Simulation summary

According to r2SCAN+rVV10, against HSE06's band edges, Cu on Te's site in Te2SeO7 (Pmn21) has a donor energy level below the bottom of the conduction band of 3.73 eV, an EA − EV of 0.82 eV, a distance of the deepest charge transition level from the closer band edge of 2.05 eV, a peak emission energy Eem of the defect of 2.03 eV and a classical energy barrier to non-radiative capture at the defect of 1.24 eV.

At the r2SCAN+rVV10 level, Hf₃Cu₂Ge₃ (No. 63) shows a magnetization M of 0.00 μ_B/atom.

According to r2SCAN, against HSE06's band edges, K on Pb's site in Pb8Zr5Ti3O24 (Pm) has an EA − EV of 0.27 eV and a distance of the deepest charge transition level from the closer band edge of 0.27 eV.

According to r2SCAN+rVV10, Cd₄TeSe₃ (No. 25) has a minimum directional electron effective mass of 0.10 m_0, an electron effective mass in the heaviest direction of 0.10 m_0, an interband spacing to the next-higher band at the electron band edge of 2.14 eV, a minimum energy separation to the next conduction band for states near the CBM of 2.05 eV, a magnitude of the exchange splitting of the conduction band edge of 0.00 eV and a hole effective mass in the lightest direction of 0.20 m_0.

At the DFT-HSE06 level, LuScN₂ (No. 166) (remark: or more) shows a smallest HSE06 direct gap between the first and second conduction bands near the band edge of 3 eV and a smallest vertical energy difference, up to 5 eV, between the electron band and the next band near the conduction band edge in HSE06 of 5.00 eV.

At the r2SCAN+rVV10 level, MoAl₃₁Bi₁₆P₁₆ (No. 5) shows a formation energy of -0.25 eV per atom.

At the DFT-r2SCAN level, the (213) face of CuPN₂ (No. 122) (remark: may be polar) shows an E_surf of 1.61 J m-2.

According to r2SCAN+rVV10, Ce₂BiN (No. 129) (remark: the magnetic order is undecided) has a largest atomic magnetic moment of 0.91 μ_B, a volume magnetization μ0M of 0.22 T, a magnitude of the spin polarization at the Fermi level of 85 % and an energy gain of the FM state over the most stable alternative spin configuration of 2 meV per magnetic atom.

According to DFT-r2SCAN, the (021) face of PrRhSi₂ (No. 63) has an E_surf of 1.51 J m-2.

At the DFT-r2SCAN level, Fe₆GaAl (No. 65) shows a magnetization M of 1.81 μ_B/atom.

According to r2SCAN+rVV10, the (100) surface of Zr4AsTe5 (C2/m) has an E_surf of 0.43 J m-2.

At the DFT-r2SCAN level, LaMg₂Ni₉ (No. 166) shows a largest atomic magnetic moment of 0.45 μ_B, a volume magnetization μ0M of 0.23 T, a magnitude of the spin polarization at the Fermi level of 50 % and an energy gain of the FM state over the most stable alternative spin configuration of 12 meV per magnetic atom.

According to DFT-r2SCAN, Gd₂Ru₃Al (No. 166) has a density ρ of 9.80 g/cm³, an energy above the convex hull of competing phases of -32 meV/atom, a cohesive energy (E_coh) of 5.53 eV per atom and a DOS at the Fermi level of 0.50 per eV per atom.

According to r2SCANh, iron(II) oxide (No. 15) has a largest atomic magnetic moment of 3.37 μ_B, a volume magnetization μ0M of 0.00 T and an energy gain of the FM state over the most stable alternative spin configuration of -48 meV per magnetic atom. Measurements on FeO (Fm-3m) find an ordered moment of 4.03 μB (for Fe, for the composition Fe₀.₉₉O, at 8 K, by neutron diffraction, on a powder).

At the DFT-r2SCAN level, Ti₃C₂N (No. 71) shows a B0 of 276 GPa.

According to DFT-r2SCAN, CaCu₂Al₅ (No. 71) has a computed electronic band gap of 0.00 eV.

According to DFT-r2SCAN, Nb4AlC2 (P63/mmc) has a mean specific surface energy of the Wulff polyhedron of 2.61 J m-2, a fractional area of the dominant set of symmetry-equivalent faces on the Wulff polyhedron of 32 %, a Wulff shape elongation of 1.06, a sphericity of the equilibrium crystal shape of 0.94 and a ΔEf (5 nm particle) of -0.302 eV per atom.

At the G0W0@r2SCAN (with r2SCAN's spin-orbit coupling added) level, Sn₃WO₆ (No. 15) shows a computed smallest direct gap from G0W0 with spin-orbit coupling of 3.19 eV and a computed energy difference between the lowest direct and fundamental quasiparticle gaps (G₀W₀ including spin–orbit coupling) of 0.00 eV.

According to r2SCANh, Hg₈Cd₇TiTe₈S₈ (No. 1) has a density ρ of 6.44 g/cm³ and an energy above the convex hull of competing phases of 133 meV/atom.

At the DFT-HSE06 level, defect chalcopyrite HgAl₂Se₄ shows a computed minimum direct band gap of 2.46 eV and a computed band gap with SOC of 2.32 eV.

At the DFT-r2SCAN level, the (100) face of Mn₅Co₆Al (No. 65) shows an E_surf of 2.41 J m-2.

According to DFT-PBEsol, Ir3Zn (Imm2) has a mean specific surface energy of the Wulff polyhedron of 2.48 J m-2, a fractional area of the dominant set of symmetry-equivalent faces on the Wulff polyhedron of 26 %, a Wulff shape flatness of 1.06, a Wulff shape elongation of 1, a sphericity of the equilibrium crystal shape of 0.94 and a ΔEf (5 nm particle) of 0.189 eV per atom.

According to DFT-HSE06, CuFe₈Ga₇Te₈O₄₈ (No. 149) has a volume of 10.5 Å3/atom.

According to G0W0@r2SCAN, In₂SnO₅ (No. 63) has a computed Eg,dir − Eg (G0W0, no excitonic effects) of 0.13 eV.

At the DFT-r2SCAN level, the (213̄0) face of Hf₃Cu₄Si₂ (No. 189) shows an E_surf of 2.25 J m-2.

According to RPBE, the (112) face of Ti₂Zn₃Al₃ (No. 47) has a RPBE adsorption energy of O of -1.99 eV.

At the DFT-r2SCAN level, the (010) face of calcium gallate (No. 33) shows an E_surf of 1.10 J m-2.

According to DFT-r2SCAN, Y₃MgZn₄ (No. 123) has a density ρ of 5.37 g/cm³, an energy above the convex hull of competing phases of 74 meV/atom, a cohesive energy (E_coh) of 2.81 eV per atom and a DOS at the Fermi level of 0.62 per eV per atom.

At the DFT-r2SCAN level, AgBiCl₄ (No. 15) shows a G-modulus of 4 GPa and an E of 9 GPa.

According to DFT-r2SCAN, Cu₂CdGeSe₃S (No. 8) has a B0 of 67 GPa.

At the DFT-r2SCAN level, PbBi2Nb2O9 (Cmc21) shows a formation energy of -2.16 eV per atom.

According to DFT-r2SCAN, a dilute Os solute in Ti4GaN2 (Cmcm) has a dissolution energy of osmium of 0.21 eV, a solution energy of Os at the solubility limit of 1.25 eV and a misfit volume of Os of 0.9 Å³.